Calculations on IrF4 in Fdd2 (at 5 GPa) with DFT (PBEsol) yield a density of states within about 0.2 eV of the Fermi level of 0.632 states/eV per atom and a spin polarisation near the Fermi level of -93.92 %. With hybrid DFT (HSE06), we obtain for Sr3NbFe2Se9 in P-3m1 (remark: doubtful: it includes the strain energy of another functional's geometry) a formation energy of -0.91 eV/atom. With MACE-MPA-0 (machine-learned potential), we obtain for Co3Rh5 in P4/mmm an elastic constant C44 of 156.7 GPa, a Poisson's ratio (Hill average) of 0.280, a longitudinal speed of sound in a polycrystal of 6.033 km/s, a transverse speed of sound in a polycrystal of 3.336 km/s and an elastic Debye temperature of 468.0 K. Calculations on Al2Zr in P6_222 with hybrid DFT (HSE06) yield a volume of 19.4 Å³/atom. With DFT (r2SCAN), we obtain for Al3As5Ga4P2 in Imm2 a hole mass (harmonic mean over directions) of 0.218 m_e. Calculations on GeIr2Ni2Si in P4mm with r2SCAN-L yield a formation energy of -0.28 eV/atom. With DFT (PBEsol), we obtain for STeZn2 in R3m (remark: doubtful: the gap is so narrow that the bands may be inverted) a hole mass (harmonic mean over directions) of 0.210 m_e. Calculations on NbPtS2TeSe in P1 (P1 order with 60% unlike pairs) with rev-vdW-DF2 yield a formation energy of -0.61 eV/atom. With hybrid DFT (HSE06), we obtain for Sc2TlInSe4 in P2/m (remark: doubtful) a mean electron effective mass of 0.86 m_e. Calculations on Fe3Ge in Fm-3m (+2% biaxial strain in the (110) plane, other dimensions held) with DFT (PBEsol) yield a calculated band gap of 0.00 eV. Calculations on ZnO in R3m (-2% biaxial strain in the (10-10) plane) with DFT (PBEsol) yield a calculated band gap of 0.61 eV. Measurements on unstrained ZnO (hexagonal, P63mc) find a band gap of 3.3 eV. Calculations on BeN2Pb in I-42d with DFT (PBEsol) yield a bulk modulus of 144 GPa. With DFT (r2SCAN), we obtain for GeMnTa in P-62m a density of states within about 0.2 eV of the Fermi level of 0.822 states/eV per atom, a spin polarisation near the Fermi level of -36.35 % and a largest spin moment on one atom of 2.899 μB. Calculations on Sn2V in Fddd with PET-OMat-S (machine-learned potential) yield a bulk modulus of 87 GPa. With DFT-LDA, we obtain for SnSbSe2 in P21/m (remark: doubtful: it includes the strain energy of another functional's geometry) a formation energy of -0.25 eV/atom. With DFT (PBEsol), we obtain for B2 NiZn a volume of 11.5 Å³/atom. Experiment gives NiZn (Pm-3m) a volume of 12.30 Å³/atom (diffraction). Calculations on Cu6Ni in Fmmm with DFT (PBEsol) yield a volume of 11.2 Å³/atom. With PET-OMat-S (machine-learned potential), we obtain for AuGa3Zr2 in R-3m a shear modulus (Hill average) of 64.64 GPa, a Young's modulus (Hill average) of 163.9 GPa, an elastic constant C11 of 201.6 GPa, an elastic constant C12 of 64.63 GPa, an elastic constant C13 of 77.91 GPa and an elastic constant C33 of 215.7 GPa. Calculations on Mo3ReS6Te2 in Imm2 (+0.75% biaxial strain in the (010) plane) with r2SCAN+D3(BJ) yield a volume of 19.8 Å³/atom. With DFT (r2SCAN), we obtain for HfIn5Rh in P4/mmm a formation energy of -0.28 eV/atom. Calculations on Mn2GeBr6 in C2/m with DFT-LDA yield a largest spin moment on one atom of 4.319 μB. Calculations on Ag2GaPdSc4 in R-3m with DFT (PBEsol) yield a volume of 18.6 Å³/atom. With PET-OMat-S (machine-learned potential), we obtain for Hg3Sn2Se5 in I4/mmm a bulk modulus of 51 GPa. With DFT (PBEsol), we obtain for ErKO2 in R-3m a lattice constant c of 18.38 Å. Experimentally, it has a = 3.43, c = 18.58 Å (α-NaFeO2 type, X-ray powder diffraction). With MS-PBEl, we obtain for FeIn5Ru4 in P4/mmm (at 7.5 GPa) a net magnetic moment of 0.27 μB/atom. With DFT (r2SCAN), we obtain for Fe3Ni4Pt in C2/m (-3% biaxial strain in the (010) plane) a density of states within about 0.2 eV of the Fermi level of 0.524 states/eV per atom, a spin polarisation near the Fermi level of -47.05 % and a largest spin moment on one atom of 3.017 μB. With PBEsol+SOC, we obtain for Hf3Sn in P6_3/mmc a density of states within about 0.2 eV of the Fermi level of 0.780 states/eV per atom. With DFT (PBEsol), we obtain for CCr2In in R3m a formation energy of -0.02 eV/atom. Calculations on Au3NbNi in C2/c with N12 (remark: doubtful: it includes the strain energy of another functional's geometry) yield a formation energy of -0.04 eV/atom. Calculations on Cd2Mg2S2SeTe in Amm2 with DFT (r2SCAN) yield a calculated band gap of 1.64 eV. With DFT (r2SCAN), we obtain for Ba6MgCu in I4/mmm a bulk modulus of 11 GPa. Calculations on CuPd2Sn in Pmmn with MS0 (remark: doubtful: it includes the strain energy of another functional's geometry) yield an energy relative to the Pmma structure of -57.14 meV/atom.